| formula | space group | case | experiment | functional | result |
|---|---|---|---|---|---|
| tetragonal ordered Mg₀.₅Zn₀.₅O | P-4m2 | under +5.4% shear between [100] and [001] | Mg0.5Zn0.5O (alloy): band gap = 4.5 eV (film, metastable solid solution) | PBEsol | calculated band gap 1.9 eV |
| CrMnB8 | C2/m | +1% biaxial strain in the (001) plane | - | MACE-MPA-0 (machine-learned potential) | volume 8 Å³/atom |
| wurtzite magnesium selenide | P6₃mc | under +1.8% shear between [0001] and [11-20] | - | PBEsol | mean distance to the nearest neighbour 2.567 Å; shortest distance from Mg to its first shell of neighbours 2.567 Å; longest distance from Mg to its first shell of neighbours 2.576 Å |
| L12 Ag₃Mg | - | - | - | EAM (force field) | longitudinal speed of sound in a polycrystal 3.764 km/s; transverse speed of sound in a polycrystal 1.629 km/s; elastic Debye temperature 208.4 K |
| orthorhombic Zr₂ScKO₆ | Amm2 | - | - | r2SCAN | volume 14 Å³/atom |
| Ni3Sn2Sb2 | C2/m | +1% uniaxial strain along [001], other dimensions held | - | PBE | density of states within about 0.2 eV of the Fermi level 0.443 states/eV per atom; energy relative to the unstrained cell 0.856 meV/atom; uniaxial stress, positive in tension 1.434 GPa |
| LiPtO6Cl | P312 | - | - | PBE | mean electron mass 1.54 m_e |
| 2H-silicon carbide | - | - | volume = 10.34 Å³/atom (diffraction) | MEAM (force field) | volume 10 Å³/atom |